Q: What does PBE0 give for SnSSe (Cc, monoclinic) (+1.6% [010] uniaxial strain)?
A: The calculated lowest direct bandgap is 3.252 eV.

Q: What does WC give for La2ZnTi3O10 (I-4m2, tetragonal) (+1% (001) biaxial strain, out-of-plane dimension fixed)?
A: The calculated lowest direct bandgap is 2.243 eV.

Q: What does rev-vdW-DF2 give for SnGe4STe4 (R3m) (+1.6% biaxial strain in the (0001) plane)?
A: The calculated lowest direct bandgap is 0.586 eV.

Q: What does GW (G₀W₀@LDA) give for WZ InP (+1.2% [0001] uniaxial strain)?
A: The calculated lowest direct bandgap is 1.182 eV.
Measurements on InP (P63mc) find a band gap of 1.42 eV (nanostructure, 300 K, photoluminescence).

Q: What does HSE06@PBE give for GeSi2N4 (Pm, monoclinic) (+2% (001) biaxial strain, out-of-plane dimension fixed)?
A: The calculated lowest direct bandgap is 4.538 eV.

Task: estimate the PBE+D3(BJ) result for ordered Cd0.5Hg0.5Br2 (C2/m, monoclinic).
Answer: calculated lowest direct bandgap 2.033 eV

Task: estimate the HSE06@PBE result for cubic perovskite CsCdF3 (Pm-3m, cubic).
Answer: calculated lowest direct bandgap 6.759 eV

Task: estimate the r2SCAN result for rock-salt PbSe (Fm-3m) (+1.6% biaxial strain in the (001) plane, other dimensions held).
Answer: calculated lowest direct bandgap 0.762 eV
As measured, unstrained PbSe (rocksalt, Fm-3m) has a smallest direct gap of 0.29 eV (300 K, direct).

Q: What does PBE0 give for cubic SrTiO3 (+0.8% (110) biaxial strain)?
A: The calculated lowest direct bandgap is 4.365 eV.
When unstrained SrTiO3 (cubic perovskite, Pm-3m) is measured, the smallest direct gap is 3.75 eV.

Task: estimate the PBE result for ordered Si2.5Ge0.5N4 (Pm, monoclinic) (+0.75% (001) biaxial strain).
Answer: calculated lowest direct bandgap 4.013 eV

Q: What does GW (G₀W₀@PBE) give for InGa2P2As (I-4m2, tetragonal)?
A: The calculated lowest direct bandgap is 1.502 eV.

Task: estimate the HSE06@PBE result for LiAsBr4 (C2/m).
Answer: calculated lowest direct bandgap 3.019 eV